Calculated properties

La2Pd4Sn3Si (P-4m2)
functional: DFT (r2SCAN)
mean density of states in a window of roughly ±0.2 eV centred on EF: 0.504 states/eV per atom

Mn3Ge (P6_3/mmc), +1.6% uniaxial strain along [1-100]
functional: DFT-PBEsol
net magnetic moment μ: 1.1 Bohr magnetons per atom
experiment: unstrained Mn3Ge (D0_22, I4/mmm): saturation moment per atom 0.23 μB (298 K, composition Mn3.4Ge)

UMn2Ge2 (I4/mmm)
functional: PET-OMat-S (machine-learned potential)
mean atomic volume: 17 Å3/atom
experiment: volume 17.12 Å³/atom (diffraction)

Mg2Hg3Te5 (I-4m2)
functional: hybrid DFT (HSE06)
calculated smallest direct gap: 1.051 eV

TaSi4C5 (P3m1)
functional: GFN1-xTB (tight binding)
remark: doubtful: the cell is unstable against strain in DFT
stiffness matrix element C44: 70.86 GPa
Poisson's ratio (Hill): 0.275
polycrystalline longitudinal elastic wave velocity vl: 7.955 km s⁻¹
speed of sound (shear waves, polycrystal): 4.433 km s⁻¹
Debye temperature from elastic constants: 645.6 K

TaCo (R-3m)
functional: DFT (LDA)
remark: doubtful: it includes the strain energy of another functional's geometry
energy difference ΔE with respect to the Pnma phase: 520.2 meV atom⁻¹

Na3VTe4 (R3m)
functional: MACE-MPA-0+D3(BJ) (machine-learned potential)
bulk modulus B0: 21 GPa

Cs2PdZnBr6 (I4/mmm)
functional: DFT-PBEsol
reflectivity at 589 nm: 24.60 %
index of refraction at 589 nm: 2.727
extinction coefficient at 589 nm: 0.759
index of refraction at 193 nm: 2.248
extinction coefficient at 193 nm: 0.712